{"compound": "NiMn2SnO6", "space_group": "R3", "system": "+3% (0001) biaxial strain", "method": "PBE", "a-axis length [Å]": 5.339, "unit-cell edge length c [Å]": 13.53, "ρ_calc [g/cm^3]": 5.718, "mean nearest-neighbour (NN) spacing [Å]": 2.018, "smallest first-neighbour distance of oxygen [Å]": 1.975, "longest O bond length in the first coordination shell [Å]": 2.209}
{"compound": "Pd5Al3", "space_group": "Pbam", "system": "+3% (010) biaxial strain", "lab value": "Pd5Al3 (Pbam): a = 5.35, b = 10.41, c = 4.03 Å (diffraction, on the paper's own axes); unstrained Pd5Al3 (Pbam): density = 9.073 g/cm³ (X-ray)", "method": "PBEsol", "a-axis length [Å]": 5.518, "length of lattice vector b [Å]": 10.19, "unit-cell edge length c [Å]": 4.136, "ρ_calc [g/cm^3]": 8.756, "mean nearest-neighbour (NN) spacing [Å]": 2.531, "smallest first-neighbour distance of palladium [Å]": 2.457}
{"compound": "MnFeGa2F10", "space_group": "C2/m", "system": "+3% (001) biaxial strain", "method": "PBE", "a-axis length [Å]": 10.37, "length of lattice vector b [Å]": 3.901, "unit-cell edge length c [Å]": 9.706, "ρ_calc [g/cm^3]": 3.791, "mean nearest-neighbour (NN) spacing [Å]": 1.921, "smallest first-neighbour distance of iron [Å]": 1.916}
{"compound": "Hf2WMo3N6", "space_group": "P3m1", "system": "-2.25% (0001) biaxial strain", "method": "r2SCAN", "a-axis length [Å]": 2.847, "unit-cell edge length c [Å]": 17.49, "ρ_calc [g/cm^3]": 12.34, "mean nearest-neighbour (NN) spacing [Å]": 2.180, "smallest first-neighbour distance of tungsten [Å]": 2.172, "longest W bond length in the first coordination shell [Å]": 2.179}